Simulation summary

Compound & Symmetry & Case & Theory & Atomic volume [A^3/atom] & experiment \\
\hline
monoclinic BiSeTe & C2/m & - & PBEsol & 31 & - \\
monoclinic MnPtSe4 & C2/m & - & r²SCAN+rVV10 & 21 & - \\
Cu2Ni2InSb & Imm2 & 1 + 1 superlattice & r2SCAN & 14 & - \\
orthorhombic Si4TaTi & F222 & 1 + 1 superlattice & SOGGA & 14 & - \\
PtGeSe & P213 & - & PBEsol & 18 & PtGeSe (Pca21): volume 18.24 Å³/atom (diffraction) \\
tetragonal Ge2Y & I41/amd & - & r2SCAN & 22 & - \\
orthorhombic ordered Cu3Si0.5Ge0.5 & Pmm2 & 1 + 1 superlattice & r2SCAN & 12 & - \\
monoclinic C2Cr2MoTa & Pm & - & PET-OMat-S (machine-learned potential) & 12 & - \\
hexagonal AuSn & P6/mmm & 1 + 1 superlattice & r2SCAN & 23 & AuSn (P63/mmc): volume 22.35 Å³/atom (diffraction) \\
monoclinic AuFS & C2/m & - & r²SCAN+D3(BJ)-ATM & 18 & - \\
Ba2FeRuO6 & Fm-3m & - & PBEsol+U & 13 & - \\
HfZr2Pt3 & Immm & - & PBEsol & 19 & - \\
monoclinic La2S3 (dilanthanum trisulfide) & P21/m & - & PBEsol & 26 & La2S3 (Pnma): volume 25.78 Å³/atom (diffraction) \\
antifluorite magnesium methanide & - & - & SevenNet-l3i5 (machine-learned potential) & 13 & - \\
rock-salt stannous telluride & - & - & r2SCAN & 32 & volume 31.55 Å³/atom (diffraction) \\
zircon-type CrLuO4 & - & - & r2SCAN & 13 & volume 12.76 Å³/atom (diffraction) \\
rhombohedral FMoSe2 & R-3m & - & PET-MAD-S 1.6 (machine-learned potential) & 19 & - \\
orthorhombic MoRu2Si2Ta & Pmm2 & 1 + 1 superlattice & r2SCAN & 14 & - \\
rhombohedral AsBiSc2 & R-3m & - & PBEsol & 23 & - \\
SiGeS4 & I-4 & 1 + 1 superlattice & PBEsol & 23 & - \\
trigonal ordered Cs0.5Rb0.5ZnSb0.5P0.5 & P-3m1 & 2 + 2 superlattice & PBEsol & 30 & - \\
rhombohedral In2Se (diindium selenide) & R-3m & - & PBEsol & 26 & - \\
cubic Cr3Ge & Pm-3n & - & PBEsol & 12 & - \\
cubic AuPd & Fd-3m & 2 + 2 superlattice & PET-OMat-S (machine-learned potential) & 17 & - \\
trigonal ordered In0.5Ga0.5P & P3m1 & 1 + 1 superlattice & PBEsol & 23 & - \\
orthorhombic Cr2Rh5Ru5 & Pmmm & 1 + 1 superlattice & r2SCAN & 13 & - \\
TiNbW2C3 & P2/m & 2 + 2 superlattice & PBEsol & 11 & - \\
monoclinic AgCuP2Rb4 & C2/m & 1 + 1 superlattice & HSE06 & 31 & - \\
orthorhombic KO (dipotassium peroxide) & Cmce & - & WC & 18 & volume 19.10 Å³/atom (diffraction) \\
A15 trimolybdenum silicide & - & - & vdW-DF3-opt1 & 14 & volume 14.61 Å³/atom (diffraction) \\
tetragonal Cu3NiPd2Pt2 & P4mm & 1 + 1 superlattice & EAM (force field) & 13 & - \\
Ta2MoFe & P4/mmm & - & LDA & 15 & - \\